{"compound": "TiAgSn", "space_group": "F-43m, No. 216", "method": "hybrid DFT (HSE06)", "remark": "not the ground state", "cell volume per atom [Å³/atom]": 21.3}
{"compound": "quartz (silicon(IV) oxide)", "space_group": "P3221, No. 154", "method": "BKS (force field)", "cell volume per atom [Å³/atom]": 12.7, "lab value": "volume = 12.62 Å³/atom (diffraction)"}
{"compound": "TiMg2", "space_group": "P6/mmm, No. 191", "method": "hybrid DFT (HSE06)", "cell volume per atom [Å³/atom]": 20.0}
{"compound": "LaNiSiN", "space_group": "P4/nmm, No. 129", "method": "DFT (LDA)", "cell volume per atom [Å³/atom]": 14.6}
{"compound": "CdHg3STe3", "space_group": "Amm2, No. 38", "system": "-0.8% biaxial strain parallel to (001)", "method": "HISS", "cell volume per atom [Å³/atom]": 31.9}
{"compound": "Co4HfNbSi4", "space_group": "Cmmm", "system": "+2.4% uniaxial strain along [100]", "method": "HSE12s", "cell volume per atom [Å³/atom]": 12.7}
{"compound": "Sr2NiGe", "space_group": "R3m", "method": "DFT (r2SCAN)", "cell volume per atom [Å³/atom]": 31.7}
{"compound": "Na3Cu2AuC6", "space_group": "C2/m, No. 12", "method": "DFT (r2SCAN)", "cell volume per atom [Å³/atom]": 17.3}